DFT results

compound	symmetry	experiment	theory	mean atomic volume [Å³/atom]
Sr<sub>16</sub>Al<sub>24</sub>PO<sub>48</sub>Se<sub>3</sub>	F-43m	-	r2SCAN	17.6
Cu2MgSiTe4	I-42m	-	PBEsol	27.2
sodium cyanate	R3m	volume 13.93 Å³/atom (diffraction)	r2SCAN	13.9
PbZr<sub>3</sub>O<sub>7</sub>	P2<sub>1</sub>/m	-	r2SCAN	14.8
zirconium silicon telluride	P4/nmm	volume 21.66 Å³/atom (295 K, diffraction)	r2SCAN	23.3
Tl<sub>5</sub>Hg<sub>2</sub>I<sub>4</sub>Br<sub>5</sub>	I4/mcm	volume 34.62 Å³/atom (293 K, diffraction)	r²SCAN+rVV10	34.4
ScMg<sub>11</sub>Hg	C2/m	-	r2SCAN	22.5
Sr2PoO	P4/nmm	-	r2SCAN	28.2